## Y2Ag3Pt3P2 [Fmm2]
DFT (r2SCAN) results
cell volume per atom: 18 Å^3/atom

## tetragonal FGaMoO4 [P4/nmm]
SOGGA results
cell volume per atom: 13 Å^3/atom

## orthorhombic ordered Sr3Si0.5Ge0.5O [Imm2], P = 2 GPa
DFT-PBEsol results
cell volume per atom: 24 Å^3/atom

## orthorhombic Ge4Si2W3 [C222]
DFT (r2SCAN) results
cell volume per atom: 14 Å^3/atom

## In6TeS12 [R-3]
DFT-PBEsol results
cell volume per atom: 23 Å^3/atom

## tetragonal BiIn2Ni4SbTi4 [I-4], ε_biax = -0.5% in the (001) plane
DFT-PBEsol results
cell volume per atom: 17 Å^3/atom

## half-Heusler TiRhSb [F-43m]
PET-OMat-S (machine-learned potential) results
cell volume per atom: 19 Å^3/atom

## half-Heusler TiPtGe [F-43m], +0.75% uniaxial strain along [110]
WC results
cell volume per atom: 17 Å^3/atom

## orthorhombic intermetallic NbTa2W3 [Amm2]
PET-MAD-S 1.6 (machine-learned potential) results
cell volume per atom: 17 Å^3/atom

## rhombohedral yttrium scandium aluminum nitride YSc2AlN4 [R-3m], ε_biax = +1.6% in the (10-10) plane
DFT-PBEsol results
cell volume per atom: 11 Å^3/atom

## orthorhombic lutetium oxide LuO3 [Cmcm], ε_biax = -1% in the (001) plane
DFT-PBEsol results
cell volume per atom: 11 Å^3/atom

## cubic intermetallic HfIrGa [F-43m]
vdW-DF2 results
cell volume per atom: 21 Å^3/atom

## LaCuGa2 [R-3m]
DFT (r2SCAN) results
cell volume per atom: 21 Å^3/atom

## tetragonal europium copper germanide EuCuGe3 [I4mm]
hybrid DFT (HSE06) results
cell volume per atom: 20 Å^3/atom

## orthorhombic calcium titanium oxide CaTi2O4 [Cmcm]
DFT-PBEsol results
cell volume per atom: 10 Å^3/atom
experiment: volume = 10.87 Å³/atom (diffraction)

## SrNb2Pt2 [I4/mmm]
DFT (r2SCAN) results
cell volume per atom: 22 Å^3/atom